Task: estimate the GGA-PBEsol result for orthorhombic CsAgO (space group Cmcm) (remark: doubtful).
Answer: density 4.875 g/cm³ and lattice constant b 11.11 Å
In the lab, CsAgO (KAgO type, I-4) shows a density of 5.1 g/cm³ (directly measured density).

Task: estimate the GGA-PBEsol result for tetragonal Sr2TiNbO6 (space group P4/mmm).
Answer: density 5.502 g/cm³, mean distance to the nearest neighbour 2.124 Å, lattice constant a 3.963 Å, lattice constant c 7.916 Å and mean distance from the Ti site to its 6 nearest neighbours 1.976 Å

Task: estimate the GGA-PBE result for monoclinic Li2VInO4 (space group P2/m).
Answer: density 4.924 g/cm³, mean distance to the nearest neighbour 2.112 Å, lattice constant a 5.359 Å, lattice constant b 3.028 Å, lattice constant c 5.458 Å and β of the conventional cell 111.9 °

Task: estimate the GGA-PBEsol result for TlAlBi2 (space group P4/mmm).
Answer: density 9.882 g/cm³, mean distance to the nearest neighbour 3.218 Å, lattice constant a 3.542 Å, lattice constant c 8.695 Å and mean distance from the Al site to its 10 nearest neighbours 3.197 Å

Q: What does GGA-PBE give for monoclinic ordered In0.25Al0.75As (space group Pm)?
A: The density is 4.132 g/cm³, the mean distance to the nearest neighbour is 2.498 Å, the lattice constant a is 6.772 Å, the lattice constant b is 4.120 Å, the lattice constant c is 7.136 Å and the β of the conventional cell is 90.04 °.

Q: What does GGA-PBE give for trigonal Rb5Au3 (space group P3m1)?
A: The density is 3.665 g/cm³, the mean distance to the nearest neighbour is 3.450 Å, the lattice constant a is 4.844 Å, the lattice constant c is 22.70 Å and the mean distance from the Au site to its first shell of neighbours is 3.169 Å.

Task: estimate the GGA-PBEsol result for D03 Fe3Ga (space group Fm-3m).
Answer: density 8.663 g/cm³, mean distance to the nearest neighbour 2.454 Å, lattice constant a 5.666 Å and mean distance from the Ga site to its 8 nearest neighbours 2.454 Å
In experiments on it, a = 5.812 Å.

Task: estimate the GGA-PBEsol result for trigonal Y2O2Se (space group P-3m1).
Answer: density 5.686 g/cm³, mean distance to the nearest neighbour 2.399 Å, lattice constant a 3.798 Å, lattice constant c 6.749 Å and mean distance from the Y site to its 4 nearest neighbours 2.264 Å

Q: What does r²SCAN give for tetragonal ordered CdS0.5Te0.5 (space group P4/mmm)?
A: The density is 6.543 g/cm³, the mean distance to the nearest neighbour is 2.890 Å, the lattice constant a is 4.109 Å, the lattice constant c is 5.779 Å and the mean distance from the Cd site to its 6 nearest neighbours is 2.900 Å.

Task: estimate the r²SCAN result for cubic Pb (space group Im-3m).
Answer: density 11.05 g/cm³, mean distance to the nearest neighbour 3.432 Å, lattice constant a 3.963 Å and mean distance from the Pb site to its 8 nearest neighbours 3.432 Å
Experimentally, Pb (Fm-3m) has a density of 11400 kg/m³ (annealed).

Q: What does rev-vdW-DF2 give for rhombohedral PbGeSbAs (space group R3m)?
A: The density is 7.041 g/cm³, the mean distance to the nearest neighbour is 2.643 Å, the lattice constant a is 3.624 Å, the lattice constant c is 29.65 Å and the mean distance from the Sb site to its first shell of neighbours is 2.730 Å.

Q: What does GGA-PBEsol give for Ba2ZrTiO6 (space group Fm-3m) (-2.4% uniaxial strain along [001])?
A: The density is 6.320 g/cm³, the mean distance to the nearest neighbour is 2.153 Å, the shortest distance from Ti to its first shell of neighbours is 1.925 Å, the longest distance from Ti to its first shell of neighbours is 1.996 Å and the mean transverse strain is 0.599 %.

Q: What does GGA-PBE give for tetragonal PbTiO2Te (space group P4/mmm)?
A: The density is 7.259 g/cm³, the mean distance to the nearest neighbour is 2.377 Å, the lattice constant a is 4.118 Å, the lattice constant c is 5.593 Å and the mean distance from the Te site to its 6 nearest neighbours is 2.874 Å.

Task: estimate the GGA-PBEsol result for rhombohedral ordered Al0.5In1.5O3 (space group R3).
Answer: density 6.710 g/cm³, mean distance to the nearest neighbour 1.996 Å, lattice constant a 5.337 Å, lattice constant c 14.07 Å and mean distance from the Al site to its 6 nearest neighbours 1.950 Å

Q: What does GGA-PBEsol give for Na2SnTeO6 (space group R-3)?
A: The density is 5.500 g/cm³ and the lattice constant a is 5.503 Å.

Q: What does GGA-PBEsol give for trigonal ordered Na0.5Li2.5Bi (space group P3m1)?
A: The density is 4.406 g/cm³, the mean distance to the nearest neighbour is 2.826 Å, the lattice constant a is 4.835 Å, the lattice constant c is 8.857 Å and the mean distance from the Bi site to its 11 nearest neighbours is 3.020 Å.